At the SevenNet-0 (machine-learned potential) level, ordered GaAs0.25Sb0.75(010) (No. 8) (6.4 Å film) shows an E_surf of 0.38 J/m2. According to WC, ZrPtSi2(100) (No. 31) (4.1 Å film) has an electron work function of 4.32 eV. According to DFT-PBEsol, CoMn(10-10) (No. 166) (3.5 Å film) (remark: doubtful) has an electron work function of 4.81 eV. At the DFT-r2SCAN level, germanium on a lattice site in a sheet of C (1 in 32) shows an ionisation energy of 4.71 eV. According to DFT-PBE, ordered Zn0.5Hg0.5S0.5Te0.5 (No. 160) has a unit-cell edge length a of 4.309 Å and a c lattice constant of 20.91 Å. At the DFT-PBE level, a neutral vacancy on the titanium sublattice (site 2 of 2) in Ti2IrPdSi4 (No. 6) (32-atom cell) shows a near-Fermi-level density of states (DOS, window half-width ≈ 0.4 eV) of 0.470 states/eV per atom. At the MACE-MPA-0 (machine-learned potential) level, a neutral silicon-on-nickel antisite in CoNiSi4 (No. 123) (24-atom cell, from the pure elements) shows an energy of formation of 2.88 eV. According to DFT (LDA), α-Na2MgPb(10-10) (4.5 Å film) has a calculated band gap of 0.18 eV. In experiments on bulk Na2MgPb (P63/mmc), the band gap is 0 eV (metallic, no gap). At the DFT-PBE level, Ca2NI(11-20) (No. 166) (5.6 Å film) shows an ionisation energy of 3.16 eV. At the HSE06@PBE level, a sheet of Ga3SeS2 (No. 12) (1 layer) shows an ionisation energy of 6.56 eV. At the r2SCAN0 level, a neutral Ca vacancy in CsCaCl3 (Cmmm) (under -1.5% of biaxial strain in the (110) plane (on the ordered crystal's own axes), 30-atom cell) shows a calculated maximum gap around the Fermi energy of 6.645 eV, a calculated HOMO-LUMO gap of 0.785 eV, a total spin magnetic moment of the cell of 2 μ_B and a largest local spin magnetic moment μ_spin of 0.301 μ_B. According to DFT-HSE06, the (11-20) surface of InAlP2 (R3m) (4.0 Å film) has an electron affinity χ of 3.42 eV.